DFT results

* tetragonal Mo-Fe-Ga compound MoFeGa (I4mm), +2.4% uniaxial deformation along [001]: GGA-PBEsol (remark: doubtful) density of states within about 0.2 eV of the Fermi level 0.737 states/eV per atom, mean Fermi velocity 2.986 10⁵ m/s, energy relative to the unstrained cell 2.343 meV/atom, uniaxial stress, positive in tension 2.616 GPa
* trigonal SnCd₂Se₂Te (P3m1), external pressure of 1.5 GPa: LDA density of states within about 0.2 eV of the Fermi level 0.136 states/eV per atom
* cubic Fe-Pt compound FePt (Pm-3m): GGA-PBEsol (remark: not the ground state) density of states within about 0.2 eV of the Fermi level 1.383 states/eV per atom, spin polarisation near the Fermi level -81.71 %, largest spin moment on one atom 2.930 μB; vs experiment: FePt (P4/mmm): ordered moment 2.8 μB (for Fe)
* Sn2RuTaO6 (Pmm2): GGA-PBEsol density of states within about 0.2 eV of the Fermi level 0.312 states/eV per atom, spin polarisation near the Fermi level -19.58 %, largest spin moment on one atom 0.475 μB
* CuPt (P4/mmm), at 6 GPa: vdW-DF2 (remark: doubtful) density of states within about 0.2 eV of the Fermi level 0.815 states/eV per atom
* orthorhombic Ag₃Sn, (010) in-plane biaxial strain of +4.5%: GGA-PBE density of states within about 0.2 eV of the Fermi level 0.290 states/eV per atom, mean in-plane stress, positive in tension 4.959 GPa
* cubic Mg-Nb compound MgNb₃ (Pm-3m): GGA-PBE density of states within about 0.2 eV of the Fermi level 1.348 states/eV per atom
* tetragonal La₂RuScO₆ (lanthanum ruthenium scandium oxide) (I4/m), in the unit cell of La₂RuAlO₆: r²SCAN density of states within about 0.2 eV of the Fermi level 0.408 states/eV per atom, spin polarisation near the Fermi level -99.94 %, largest spin moment on one atom 0.776 μB
* tetragonal Ti-Co-Cu compound Ti₂CoCu (P4/mmm), +1% uniaxial deformation along [100]: GGA-PBEsol density of states within about 0.2 eV of the Fermi level 1.158 states/eV per atom, mean Fermi velocity 2.683 10⁵ m/s, energy relative to the unstrained cell 0.309 meV/atom, uniaxial stress, positive in tension 1.254 GPa
* rhombohedral ScTi₂BiO₆ (scandium titanium bismuth oxide) (R3): GGA-PBEsol density of states within about 0.2 eV of the Fermi level 0.483 states/eV per atom
* MnZn3 (Pm-3m): GGA-PBE (remark: not the ground state) density of states within about 0.2 eV of the Fermi level 0.572 states/eV per atom, mean Fermi velocity 5.031 10⁵ m/s, spin polarisation near the Fermi level -27.95 %, largest spin moment on one atom 2.791 μB; vs experiment: MnZn3 (α): ordered moment 2.5 μB (for Mn, neutron diffraction)
* orthorhombic ordered W₀.₅Mo₀.₅ (Pmm2), +2.4% axial strain along [010] at fixed cross-section: rev-vdW-DF2 density of states within about 0.2 eV of the Fermi level 0.545 states/eV per atom
* tetragonal W-Co-Al compound W₂CoAl₅ (P4/mmm): AM05 density of states within about 0.2 eV of the Fermi level 0.437 states/eV per atom, spin polarisation near the Fermi level -55.32 %, largest spin moment on one atom 1.245 μB
* ZrMoN2 (R-3m): GGA-PBE density of states within about 0.2 eV of the Fermi level 0.551 states/eV per atom, mean Fermi velocity 4.672 10⁵ m/s
* tetragonal Sr₂TiNbO₆ (strontium titanium niobium oxide) (P4/mmm), (110) in-plane biaxial strain of +0.8%: GGA-PBE density of states within about 0.2 eV of the Fermi level 0.214 states/eV per atom
* Mo2ReS3Se3, sheet, +1% biaxial strain in its plane: GGA-PBE density of states within about 0.2 eV of the Fermi level 0.418 states/eV per atom, energy relative to the unstrained cell 1.734 meV/atom, mean in-plane stress, positive in tension 1.065 N/m
* tetragonal Cu-Pd compound Cu₃Pd₅ (I4/mmm), in the unit cell of Cu₃Ni₅: GGA-PBE density of states within about 0.2 eV of the Fermi level 0.605 states/eV per atom
* eta2-AlCu, +2.4% axial strain along [001] at fixed cross-section: LDA density of states within about 0.2 eV of the Fermi level 0.204 states/eV per atom, energy relative to the unstrained cell 4.809 meV/atom, uniaxial stress, positive in tension 4.813 GPa
* Ba4BiSb (I4mm), -1% biaxial strain in the (001) plane: AM05 (remark: doubtful) density of states within about 0.2 eV of the Fermi level 0.541 states/eV per atom
* rock-salt ZnTe: LDA density of states within about 0.2 eV of the Fermi level 0.492 states/eV per atom, mean Fermi velocity 6.826 10⁵ m/s, shear modulus (Hill average) 27.43 GPa, Young's modulus (Hill average) 72.72 GPa, elastic constant C11 123.3 GPa, elastic constant C12 42.47 GPa; vs experiment: ZnTe (F-43m): shear modulus 23.4 GPa, Young's modulus 61.1 GPa
* trigonal ordered Sn₁.₅Si₁.₅C (P3m1): GGA-PBE density of states within about 0.2 eV of the Fermi level 0.371 states/eV per atom
* Pd4GeSi3 (Pm), +3.6% biaxial strain in the (001) plane, other dimensions held: LAK density of states within about 0.2 eV of the Fermi level 0.230 states/eV per atom
* orthorhombic In-Sn compound InSn (Cmme): r²SCAN density of states within about 0.2 eV of the Fermi level 0.454 states/eV per atom, mean Fermi velocity 10.74 10⁵ m/s
* monoclinic CuC₂N₂Te₂ (C2/m): LDA density of states within about 0.2 eV of the Fermi level 0.128 states/eV per atom